* CuCoNi in I4mm: PET-OMat-S (machine-learned potential) elastic stiffness constant C44 111.7 GPa, Voigt-Reuss-Hill Poisson ratio ν_VRH 0.307, aggregate compressional wave velocity V_P 5.557 km/s, speed of sound (shear waves, polycrystal) 2.930 km/s, Θ_D (elastic) 436.6 K
* FeCoPt in #156: EAM (force field) elastic stiffness constant C44 43.98 GPa, Voigt-Reuss-Hill Poisson ratio ν_VRH 0.374, aggregate compressional wave velocity V_P 4.158 km/s, speed of sound (shear waves, polycrystal) 1.862 km/s, Θ_D (elastic) 271.0 K
* BiAsSTe2 in R3m: DFT (LDA) elastic stiffness constant C44 25.23 GPa, Voigt-Reuss-Hill Poisson ratio ν_VRH 0.241
* CuInSe₂ in #194: DFT (PBE) elastic stiffness constant C44 2.88 GPa, Voigt-Reuss-Hill Poisson ratio ν_VRH 0.395 [measured: CuInSe2 (I-42d): Poisson's ratio 0.35 (polycrystal, 295 K, from pulse-echo speeds of sound)]
* Cs2AuLuI6 in P4/mmm: PET-OMat-S (machine-learned potential) elastic stiffness constant C44 0.51 GPa, Voigt-Reuss-Hill Poisson ratio ν_VRH 0.355
* SnSi₉ in #119, on the lattice of GeSi9: PET-OMAD-S (machine-learned potential) elastic stiffness constant C44 51.33 GPa
* Al₄As₃P in #215: PBE+D3(BJ) elastic stiffness constant C44 56.44 GPa, Voigt-Reuss-Hill Poisson ratio ν_VRH 0.261, hardness (Vickers, empirical estimate) 6.530 GPa, aggregate compressional wave velocity V_P 6.269 km/s, speed of sound (shear waves, polycrystal) 3.567 km/s, Θ_D (elastic) 420.0 K
* CuAu-I GaAlAs₂: CHGNet 0.3.0 (machine-learned potential) elastic stiffness constant C44 16.06 GPa, Voigt-Reuss-Hill Poisson ratio ν_VRH 0.406, hardness (Vickers, empirical estimate) 1.565 GPa, aggregate compressional wave velocity V_P 3.902 km/s, speed of sound (shear waves, polycrystal) 1.549 km/s, Θ_D (elastic) 181.9 K